First-principles data

| Compound | Symmetry | System | Method | Remark | Conduction-band effective mass [m₀] | measured |
|---|---|---|---|---|---|---|
| Sr₂TaNbN₂O₄ | P4cc, no. 103 | at 7.5 gigapascals | PBEsol | - | 0.51 | - |
| Sc₂VPO₈ | Amm2, no. 38 | - | PBEsol | - | 1.78 | - |
| corundum-type gallium(III) oxide | - | +2.4% (101̄0) biaxial strain | PBEsol | - | 0.21 | Ga2O3 (alpha (corundum, rhombohedral), R-3c): electron mass = 0.297 m_e (film, in the basal plane, infrared ellipsometry) |
| C₁₆H₁₁ClO | P1, no. 1 | -1% (001) biaxial strain | r²SCAN+D3(BJ)-ATM | doubtful | 6.02 | - |
| Mg₈SSe₇ | P3m1, no. 156 | - | vdW-DF-C09 | - | 0.20 | - |
| C10H24Cu2N4O8 | P-1 | at 8 GPa | rVV10 | not the ground state; doubtful: two programs disagree under rVV10 | 2.84 | - |
| Mg₂TiPN₄ | Fmm2, no. 42 | - | r2SCAN | doubtful | 1.32 | - |
| C₈H₆IN | P1̄, no. 2 | - | rVV10 | - | 2.43 | - |
| cubic Ba₂BiTaO₆ | Fm3̄m, no. 225 | - | HSE06 | - | 0.70 | - |
| Sb₄Ta₂O₁₁ | P1̄, no. 2 | - | PBEsol | doubtful | 1.09 | - |
| CsTlPdSe₂ | Imm2, no. 44 | - | r2SCAN | - | 0.61 | - |
| KAu2P | I-42d | - | LDA | - | 0.15 | - |
| calcium zirconium oxide (CaZrO₃) | Amm2, no. 38 | - | TASK | - | 0.99 | - |
| ZnGa₂SnO₆ | R3, no. 146 | uniaxial strain ∥ [112̄0]: +3% | HSE06 | - | 0.24 | - |
| NOIF₄ | I4cm, no. 108 | at 1 gigapascals | AK13 | doubtful | 3.60 | - |
| Cd₂Hg₂Zn₄SeS₇ | Pm, no. 6 | - | r2SCAN | - | 0.13 | - |
| Ga₂AlB₂As₅ | Cm, no. 8 | +0.5% (010) biaxial strain | PBEsol | doubtful: the gap is so narrow that the bands may be inverted | 0.32 | - |
| AgSb₂BiSe₆ | - | isolated sheet | AM05 | doubtful: the gap is so narrow that the bands may be inverted | 0.10 | - |
| Al5GaN5As | P1 | +2.4% biaxial strain in the (001) plane | PBEsol | - | 0.22 | - |
| Cu₂ZnSiS₂Se₂ | Fmm2, no. 42 | at 12 gigapascals | HSE06 | - | 0.23 | - |
| Cs₄RbAuO₂Te | P4/mmm, no. 123 | fixed Cs₄RbAuO₂Se cell | TASK | - | 1.00 | - |
| TeAsI | P3m1 | - | rev-vdW-DF2 | - | 0.57 | - |
| C₃BrN | P2₁/m, no. 11 | - | SCAN+rVV10 | - | 1.07 | - |
| Ag₂TlNbO₄ | I4̄2m, no. 121 | - | LDA | - | 0.60 | - |
| IrSbP | P21/c | +1.6% biaxial strain in the (001) plane | r2SCAN | - | 0.45 | - |
| Li₂CuCl₃ | I4/mmm, no. 139 | - | LDA | - | 0.38 | - |
| cubic perovskite potassium manganese chloride | - | -2% (111) biaxial strain | PBEsol | doubtful | 2.46 | - |
| C₄H₆S₂ | Fdd2, no. 43 | - | TM | - | 1.14 | - |
| NaCaAs | F4̄3m, no. 216 | - | LDA | doubtful | 0.19 | - |
| MgCd₂Cl₆ | C2/m, no. 12 | - | TASK | - | 0.63 | - |
| 2H-BaNiO3 | P63/mmc | -1% biaxial strain in the (0001) plane | PBEsol | - | 1.23 | - |
| HfZr₂S₂Se₄ | P3m1, no. 156 | - | r²SCAN+D3(BJ) | - | 0.55 | - |